GaP, (110) slab, ca. 10 Å thick by HSE06@PBE → computed E<sub>g</sub>^dir 2.367 eV
HfWO4 (P21) by SevenNet-0 (machine-learned potential) → modulus of rigidity (Hill average) 53.32 GPa, Young's modulus (Voigt–Reuss–Hill average) 144.1 GPa, ν (Hill average) 0.351, longitudinal sound velocity v<sub>l</sub> (polycrystalline) 4.831 km/s, transverse acoustic velocity v<sub>T</sub> in polycrystalline form 2.315 km/s, θ<sub>D</sub> from the mean sound velocity 339.8 K
zinc blende InSb by MACE-MPA-0 (machine-learned potential) → volume per atom 36.1 Å³/atom [observed: volume 33.85 Å³/atom (diffraction)]
alpha-quartz GeO2 (P3221), (0001) surface, 7.6 Å film by HSE06@PBE → ionization potential (IP) 9.58 eV
ordered Ga<sub>0.4</sub>Al<sub>0.6</sub>As<sub>0.2</sub>Sb<sub>0.8</sub> (R3m) by MACE-MPA-0 (machine-learned potential) → minimum optical phonon frequency ω<sub>min</sub> at the Γ point (imaginary modes negative) 33.63 1/cm
GaTe, neutral vacant Te site (VTe) in a sheet, biaxial strain ε<sub>∥</sub> = +2.4%, cell size 36 atoms by PBE (remark: doubtful) → ionization potential (IP) 4.95 eV
ZrGeTe<sub>4</sub> (Cmc2<sub>1</sub>) by SevenNet-l3i5 (machine-learned potential) → volume per atom 32.0 Å³/atom [observed: volume 29.04 Å³/atom (150 K, diffraction)]
LiCrPBr (P3m1), (11-20) surface, 3.5 Å film by PBE (remark: doubtful: it includes the strain energy of another functional's geometry) → surface energy per unit area 0.43 J m-2
chalcopyrite CuInS<sub>2</sub> (I-42d), (1 1 0) face, thickness t = 5.8 Å by PBEsol → ionization potential (IP) 5.21 eV [observed: CuInS2 (I-42d): ionisation energy 5.05 eV]
BaHfN<sub>2</sub> (R3m) by PET-OMat-S (machine-learned potential) → volume per atom 20.2 Å³/atom
ilmenite-type MgGeO3 (R-3) by PBEsol → formation energy -2.27 eV per atom [observed: MgGeO3 (phase not stated): formation enthalpy -1208.3 kJ/mol, or -2.5046 eV/atom (298 K)]
TiLi (Pm-3m) by PBE → computed bandgap energy 0.00 eV